DFT results

CoZn₃V₈O₁₆ (P1, #1)
functional: r2SCAN
calculated gap between occupied and unoccupied bands at the sampled k-points (may overestimate the band gap, reported as 0 below 0.1 eV): 0.28 eV

Ga₂AlAs₃ (Cc, #9)
functional: PET-OMat-S (machine-learned potential)
B0: 62 GPa

In₂GaAlSbAs₃ (Pmm2, #25)
functional: PW91
volume per atom: 28.0 A^3/atom

HfTaSi4 (Pmma)
functional: r2SCAN
remark: doubtful: it includes the strain energy of another functional's geometry
formation enthalpy: -0.38 eV per atom

La₂TaSbO₈ (Cm, #8), (010) in-plane biaxial strain of +2%, no out-of-plane cell relaxation
functional: PBEsol
strain energy: 8.668 meV/atom
mean biaxial stress (tension positive): 4.920 GPa

Ga3Al3NP5 (Pmm2), on the lattice of Ga3Al3NAs5
functional: PBE
average nearest-neighbor distance: 2.384 Å
average of the 4 shortest interatomic distances from the P site: 2.441 Å

VN (P6₃/mmc, #194)
functional: PBEsol
D_calc: 6.396 g/cm3
average nearest-neighbor distance: 2.049 Å
unit-cell parameter a: 2.720 Å
unit-cell parameter c: 5.261 Å
average of the 6 shortest interatomic distances from the V site: 2.049 Å
observed: VN (phase not stated): density = 6.13 g/cm³ (cubic)

Cu2O (Pn-3m)
functional: PBE
remark: without LO-TO splitting
ω_max(Γ): 609 cm-1
observed: highest zone-centre phonon = 605 cm⁻¹ (cuprite, single crystal, infrared reflectance with Kramers-Kronig transformation)